Computed values

At the PBE level, CuSn3 (space group #194) (on the lattice of CuIn3) (remark: doubtful) shows a near-Fermi-level density of states (DOS, window half-width ≈ 0.2 eV) of 0.516 states/eV per atom.

According to BLYP, rutile niobium(IV) oxide has a V/N of 12.3 Å3/atom. As measured, NbO2 (I41/a) has a volume of 11.71 Å³/atom (diffraction).

At the HSE06 level, ordered Mg0.25Zn0.75S0.75Te0.25 (space group #156) (-1.5% uniaxial strain along [11-20]) shows a calculated bandgap energy of 1.25 eV.

At the optB88-vdW level, ordered Cd0.5Hg0.5S0.5Se0.5 (space group #156) (-3% biaxial strain in the (0001) plane) shows an energy difference ΔE with respect to the unstrained lattice of 12.42 meV atom⁻¹ and an average in-plane normal stress (+ tensile, − compressive) of -2.325 GPa.

According to PBE, Li2PdIn (space group #216) (+2.25% uniaxial strain along [111], other dimensions held) has a near-Fermi-level density of states (DOS, window half-width ≈ 0.2 eV) of 0.375 states/eV per atom and a mean magnitude of the group velocity on the Fermi surface of 8.784 10⁵ m/s.

At the PBEsol level, IrRu3O8 (space group #65) shows a near-Fermi-level density of states (DOS, window half-width ≈ 0.4 eV) of 0.546 states/eV per atom.

At the PBEsol level, VRe2Sn (space group #40) (remark: doubtful: it includes the strain energy of another functional's geometry) shows a formation energy per atom of 0.25 eV per atom.

At the r²SCAN level, wolframite-type ScNbO4 (space group P2/c) (+2% biaxial strain in the (001) plane, other dimensions held) (remark: doubtful) shows a m_h* (harmonic average over directions) of 2.487 m_e.

At the revTPSS level, VMoN2 (space group #123) shows a magnetic moment per atom of 0.15 μ_B/atom.

At the PBEsol level, Mg4SnSiO8 (space group F-43m) (-0.8% biaxial strain in the (001) plane) shows a CBM effective mass of 0.33 m_e.

At the PBEsol level, ZnCd3Se4 (space group P-43m) shows a calculated min. direct gap of 0.615 eV.

At the PBEsol level, BePb2S2Se (space group #156) shows a calculated bandgap energy of 0.55 eV.